C6H3CsN2O6 (P-1): theory against experiment

Volume. Calculations give 11.45 Å³/atom with r2SCAN+rVV10. Measurements give 12.15 Å³/atom (291 K, diffraction).